Calculations on PbSi2Ge3 (space group Cm) (+2.25% biaxial strain in the (100) plane) with MACE-MPA-0 (machine-learned potential) yield an atomic volume of 25.1 Å3/atom.
Calculations on TaSb2VO10 (space group Amm2, orthorhombic) with DFT-PBE (remark: doubtful: it includes the strain energy of another functional's geometry) yield a ΔE_f of -1.76 eV/atom.
With PET-OMat-S (machine-learned potential), we obtain for Fe3MnPtNi (space group P4mm, tetragonal) (under biaxial strain of -2.25% in the (001) plane) an atomic volume of 11.4 Å3/atom.
With SevenNet-l3i5 (machine-learned potential), we obtain for CoAg2Al (space group P3m1, trigonal) (at 10 GPa) an atomic volume of 14.6 Å3/atom.
Calculations on Zn2SSe (space group P3m1, trigonal) with vdW-DF-C09 yield a C33 of 140.9 GPa and a C44 of 24.20 GPa.
With DFT (r2SCAN), we obtain for cubic BZO (space group Pm-3m, cubic) a lowest Γ-point phonon frequency excluding acoustic modes (imaginary reported as negative) of 104.5 cm-1.
Calculations on scandium orthoarsenate (space group I-4, tetragonal) with DFT (r2SCAN) yield a ΔE_f of -2.33 eV/atom.
Experimentally, Mn0.50Zn0.50 (alloy, β1, CsCl type, Pm-3m) has an ordered moment of 3.4 μB (for Mn, canted, total Mn moment, neutron diffraction). With LDA (VWN), we obtain for B2 MnZn (space group Pm-3m, cubic) a DOS near E_F (about ±0.4 eV) of 0.707 states/eV per atom and a maximum site-projected spin moment of 3.217 μB.
Calculations on HgZnS2 (space group P3m1, trigonal) (under biaxial strain of +1% in the (11-20) plane) with DFT (LDA) yield a strain energy of 1.382 meV per atom and an average of the two in-plane principal stresses (tension taken as positive) of 1.112 GPa.
With DFT-PBEsol, we obtain for strontium zirconium oxide (space group Imma, orthorhombic) (remark: doubtful: it includes the strain energy of another functional's geometry) an energy relative to the Pm-3m phase of -46.20 meV per atom.
With rSCAN, we obtain for In2Ga2P3As (space group R3m, rhombohedral) (-3% axial strain in the [0001] direction) a direction-averaged hole mass m_h (harmonic mean) of 0.190 m₀.
As measured, GaP (P63mc) has a band gap of 2.19 eV (nanostructure, film, 10 K, photoluminescence excitation). Calculations on wurtzite GaP (space group P63mc) (+1.5% biaxial strain in the (0001) plane, other dimensions held) with WC yield a calculated band gap of 1.03 eV.